Calculated properties

At the HSE06 level, AlN (aluminum nitride) [P6_3/mmc] shows a calculated minimum direct band gap of 3.830 eV. Measurements on AlN (F-43m) find a smallest direct gap of 5.93 eV (film, spectroscopic ellipsometry). According to PBEsol, TlAsGe2N4 [I-4] (under 4 GPa) has a cell length a of 5.212 Å, a c-axis lattice parameter of 7.836 Å, a calculated density of 7.499 g/cm3, a mean nearest-neighbour (NN) spacing of 1.992 Å, a shortest N–neighbor distance in the first coordination shell of 1.872 Å and a maximum first-shell bond length around nitrogen of 1.883 Å. According to LDA, Fe5Ni3 [Cmmm] (+2.4% (100) biaxial strain) (remark: doubtful) has a net spin moment of 1.1 μ_B/atom. In the lab, unstrained Fe0.625Ni0.375 (alloy) shows a saturation moment per atom of 1.914 μB (2 K, mean moment, mainly fcc). According to r²SCAN, Ir2Cu3Al3 [P-6m2] (remark: doubtful: it includes the strain energy of another functional's geometry) has a ΔH_f of -0.4 eV atom⁻¹. At the rev-vdW-DF2 level, CH [P-3m1] shows a Voigt–Reuss–Hill shear modulus of 66.70 GPa, a modulus of elasticity (Hill average) of 157.0 GPa, a C11 of 545.5 GPa, a C12 of 43.81 GPa and a C13 of 3.47 GPa. At the PBE level, Rb2NaAlF6 [Fm-3m] (same cell size and shape as K2NaAlF6) (remark: doubtful) shows a m_h* (harmonic average over directions) of 4.277 m_0. At the revPBE level, Cs2AuBiBr6 [P4/mmm] (remark: doubtful) shows an average DOS within approximately ±0.2 eV of the Fermi level of 0.147 states/eV per atom. According to PW91, SrPbHf2O6 [I4mm] has a calculated E_g of 3.4 eV. At the rVV10 level, Hf2Ta3C5 [C2/m] (same cell size and shape as Ti2Ta3C5) shows an average DOS within approximately ±0.2 eV of the Fermi level of 0.250 states/eV per atom. According to PBE+D3(BJ), Hf2ZrSSe5 [P3m1] (+0.5% (0001) biaxial strain) has an energy relative to the unstrained structure of 0.495 meV atom⁻¹ and a direction-averaged in-plane stress σ_ip (positive for tension) of 0.709 GPa. According to PBE+D3(BJ), Si4CGe3 [Amm2] (uniaxial strain ε = -0.8% along [010]) (remark: doubtful) has an average DOS within approximately ±0.2 eV of the Fermi level of 0.108 states/eV per atom. According to LDA, PtS2 (platinum(IV) sulfide) [P-3m1] has a V/N of 16 Å3/atom. As measured, it has a volume of 18.26 Å³/atom (diffraction).